At the r2SCAN level, Ruddlesden–Popper Ti2Sr3O7 (I4/mmm) shows a formation energy from the elements of -3.41 eV atom⁻¹.

According to r2SCAN, monoclinic Nb3YN6 (C2) has a formation energy from the elements of -1.17 eV atom⁻¹.

At the r2SCAN level, rhombohedral MgLiF3 (R-3) shows a formation energy from the elements of -3.54 eV atom⁻¹.

At the r2SCAN+rVV10 level, orthorhombic Ni2La2As (Cmcm) shows a formation energy from the elements of -0.74 eV atom⁻¹.

According to r2SCAN+rVV10, Sr3Sn4Se7 (C2) has a formation energy from the elements of -1.26 eV atom⁻¹.

At the r2SCAN level, trigonal ZrLi2F6 shows a formation energy from the elements of -3.69 eV atom⁻¹.

According to r2SCAN, trigonal Cu2YP2 (P-3m1) has a formation energy from the elements of -0.84 eV atom⁻¹.

According to r2SCAN, triclinic IrTe2 (P-1) has a formation energy from the elements of -0.31 eV atom⁻¹.

According to r2SCAN, tetragonal TlAg6Po4 (I4/mmm) has a formation energy from the elements of -0.01 eV atom⁻¹.

At the PBE level, B2 PtSc shows a formation energy from the elements of -1.22 eV atom⁻¹. Measurements on it find a formation enthalpy of -1.086 eV/atom.

At the r2SCAN level, monoclinic ScNaO2 (C2/c) shows a formation energy from the elements of -3.08 eV atom⁻¹.

According to r2SCAN+U, rhombohedral Fe2SrBaO6 (R-3m) has a formation energy from the elements of -2.19 eV atom⁻¹.

At the r2SCAN level, Y2Co2I (P-6m2) shows a formation energy from the elements of -0.59 eV atom⁻¹.

According to r2SCAN, HfFe2Si2 (I4/mmm) has a formation energy from the elements of -0.50 eV atom⁻¹.

According to r2SCAN, rhombohedral Tl3AsS4 (R3m) has a formation energy from the elements of -0.37 eV atom⁻¹.

According to r2SCAN, orthorhombic ThRb2F6 (Immm) has a formation energy from the elements of -3.86 eV atom⁻¹.

At the r2SCAN+rVV10 level, Na2Ti8Os5Rh4 (I4/mmm) shows a formation energy from the elements of -0.68 eV atom⁻¹.

At the r2SCAN level, hexagonal MgNd2N2Se (P6_3/mmc) shows a formation energy from the elements of -1.45 eV atom⁻¹.

According to r2SCAN, monoclinic Be2Na2O3 (P2_1/c) has a formation energy from the elements of -2.32 eV atom⁻¹.

At the r2SCAN level, tetragonal UAsTe (P4/nmm) shows a formation energy from the elements of -1.01 eV atom⁻¹.

At the rev-vdW-DF2 level, tetragonal PbBrCl3 (I4mm) shows a formation energy from the elements of -0.57 eV atom⁻¹.

At the r2SCAN level, MgTaN2 (R-3m) shows a formation energy from the elements of -1.27 eV atom⁻¹.

At the r2SCAN level, cubic RuGe (Pm-3m) shows a formation energy from the elements of -0.21 eV atom⁻¹.

According to r2SCAN, orthorhombic Sr3H12B2 (Immm) has a formation energy from the elements of -0.50 eV atom⁻¹.

According to r2SCAN+D4, tetragonal AcOBr (P4/nmm) has a formation energy from the elements of -3.34 eV atom⁻¹.

According to PBEsol, orthorhombic PbRu2Er2 (Cmmm) has a formation energy from the elements of -0.31 eV atom⁻¹.

At the r2SCAN+rVV10 level, trigonal In3Cs2Br9 (P-3m1) shows a formation energy from the elements of -1.29 eV atom⁻¹.

According to LDA, orthorhombic ZnCaSrF6 (Cmc2_1) has a formation energy from the elements of -3.61 eV atom⁻¹.

According to r2SCAN, rhombohedral ReTm6O12 (R-3) has a formation energy from the elements of -3.57 eV atom⁻¹.

According to r2SCAN, cubic AlLiNa2H6 (Fm-3m) has a formation energy from the elements of -0.30 eV atom⁻¹.

At the r2SCAN+rVV10 level, KBICl3 (Cm) shows a formation energy from the elements of -1.34 eV atom⁻¹.

According to r2SCAN, LaRhSi (P213) has a formation energy from the elements of -1.05 eV atom⁻¹.